Computed values

BaSr5ZrO8 (space group Immm) was studied in evGW0@PBEsol, where its calculated band gap equals 5.11 eV. Within DFT-LDA, the (110) surface of GaAl2P3 (space group C222_1, orthorhombic) (10.4 Å film) (remark: doubtful: it includes the strain energy of another functional's geometry) is found to have a γ_surf of 1.64 J/m². monoclinic yttria was studied in SevenNet-0 (machine-learned potential), where its cell volume per atom equals 14.1 Å³ per atom. Experiment gives Y2O3 (Ia-3) a volume of 14.89 Å³/atom (diffraction). Within DFT-LDA, AuCu2 (space group I4/mmm, tetragonal) is found to have a near-Fermi-level density of states (DOS, window half-width ≈ 0.2 eV) of 0.309 states/eV per atom and an average electron speed at the Fermi level of 10.02 10⁵ m/s. The (101) surface of TaPd5Al4 (space group P4/mmm, tetragonal) (11.6 Å film) was studied in HSE12s (remark: doubtful: it includes the strain energy of another functional's geometry), where its γ_surf equals 1.95 J/m². Within r²SCAN, the (110) surface of AgAl3 (space group P4/nmm, tetragonal) (6.1 Å film) is found to have a work function φ of 4.49 eV. The V_O⁰ defect (next to 2 Ti) in PZT 50/50 (space group P4mm, tetragonal) (30-atom cell, from the pure elements) was studied in GGA-PBEsol, where its energy of formation equals 4.68 eV. Ag substituting for Ta in TaPd2 (space group Immm) (1 in 9) was studied in r2SCAN+SOC, where its near-Fermi-level density of states (DOS, window half-width ≈ 0.4 eV) equals 0.547 states/eV per atom. Within r2SCAN+D3(BJ), SbAs3Se8 (space group Cm, monoclinic) is found to have an electron effective mass m* of 0.32 mₑ. Within r2SCAN+SOC, the (100) surface of LaGa3Al (space group I4mm, tetragonal) (6.7 Å film) (remark: doubtful) is found to have a near-Fermi-level density of states (DOS, window half-width ≈ 0.2 eV) of 0.405 states/eV per atom. The Mn_Pd defect (11-fold site) in palladium silicide (space group P31m, trigonal) (1 in 18) was studied in GGA-PBEsol, where its near-Fermi-level density of states (DOS, window half-width ≈ 0.4 eV) equals 0.235 states/eV per atom, its spin polarization near the Fermi level equals -24.85 %, its total spin moment m_s of the cell equals 3.655 μ_B and its largest on-site spin moment equals 3.546 μ_B. RbIrPoO6 (space group P312) was studied in HSE, where its calculated band gap equals 0.52 eV. Within HSE, Ca4La2As3O2 (space group I4/mmm, tetragonal) is found to have a calculated band gap of 0.00 eV. The Nb_Ge defect in A15 Mo3Ge (1 in 8) was studied in r²SCAN, where its cell length a equals 4.957 Å, its average distance from the dopant site to its 12 nearest neighbors equals 2.809 Å and its atomic volume change ΔΩ/Ω_0 equals 1.352 %. Within PET-OMat-S (machine-learned potential), the (110) surface of zircon-type yttrium chromate(V) (5.0 Å film) is found to have a γ_surf of 0.60 J/m². 2H-barium nickelate was studied in PBEsol+SOC, where its calculated widest band gap in the vicinity of the Fermi level equals 0.998 eV and its calculated energy gap between occupied and unoccupied states equals 0.998 eV. Within HSE, the O_N defect (site 2 of 4) in Sc6InN7 (space group I4/mmm, tetragonal) (14.3% O) is found to have a calculated widest band gap in the vicinity of the Fermi level of 0.390 eV and a calculated energy gap between occupied and unoccupied states of 0.000 eV. Within r²SCAN, a neutral Se-on-Te antisite (site 5 of 5) in Ge8SSe2Te5 (space group Pm) (32-atom cell, from the pure elements) is found to have an energy of formation of -0.24 eV. A neutral Ge vacancy (site 3 of 3) in Ba2MgAl3Ge4 (space group P-4m2) (30-atom cell, from the pure elements) was studied in r²SCAN, where its energy of formation equals 2.29 eV. Within r²SCAN, the Sn_Te defect in 1T-titanium ditelluride (space group P-3m1, trigonal) (1 in 18) is found to have a near-Fermi-level density of states (DOS, window half-width ≈ 0.4 eV) of 0.522 states/eV per atom. Within GGA-PBEsol, the Ag_i⁰ defect in Ag2HgSiSe2Te2 (space group C2, monoclinic) (32-atom cell, from the pure elements) (remark: doubtful) is found to have an energy of formation of 0.84 eV. Within TM, Fe5Rh3 (space group Im-3m) (remark: doubtful: it includes the strain energy of another functional's geometry) is found to have a formation enthalpy of -0.05 eV per atom. Within r2SCAN+D3(BJ), the (10-10) surface of Sc3PdAl3Si2 (space group P-62m, hexagonal) (22.8 Å film) is found to have a near-Fermi-level density of states (DOS, window half-width ≈ 0.2 eV) of 0.339 states/eV per atom. Within r²SCAN, the V_Se⁰ defect in PbSn2SSe2 (space group I4/mmm, tetragonal) (30-atom cell) (remark: doubtful: the cells may differ in a second way, such as a distortion that only some of them made, so their differences needn't come from the stated change) is found to have a maximum host-atom displacement Δr_max of 0.413 Å. The K_i⁰ defect in KMnSbI6 (space group P312, trigonal) (27-atom cell) was studied in GGA-PBEsol (remark: doubtful: the cell's symmetry or starting geometry may have kept it from a lower structure), where its total spin moment m_s of the cell equals 14 μ_B. The (100) surface of MgLaNO (space group Pca2_1, orthorhombic) (11.4 Å film) was studied in HISS, where its calculated band gap equals 2.95 eV. The V_O⁰ defect (2-fold site) in CaP2O4H4 (space group C2/c, monoclinic) (44-atom cell, from the pure elements) was studied in rVV10, where its energy of formation equals 4.09 eV. Ti2Ru4Ni2Al3Si (space group I4mm) was studied in r²SCAN, where its calculated density equals 7.658 g cm⁻³, its average distance from each atom to its closest neighbor equals 2.539 Å, its cell length a equals 4.269 Å, its c-axis lattice parameter equals 17.28 Å, its avg. distance from Al to its 14 NNs equals 2.755 Å and its avg. distance from Si to its 14 NNs equals 2.713 Å. Within PET-OMat-S (machine-learned potential), the (11-20) surface of V4N2PAs (space group P-6m2, hexagonal) (7.5 Å film) is found to have a γ_surf of 1.57 J/m². YGe2TaO8 (space group I-4m2, tetragonal) was studied in HSE, where its calculated widest band gap in the vicinity of the Fermi level equals 5.309 eV and its calculated energy gap between occupied and unoccupied states equals 5.309 eV. The (11-20) surface of CaHgBr2 (space group R-3m) (8.3 Å film) was studied in HSE, where its calculated smallest direct gap equals 3.381 eV. Within HSE, the (001) surface of Sn2HgBi2 (space group P-1, triclinic) (23.0 Å film) is found to have a calculated band gap of 0.00 eV.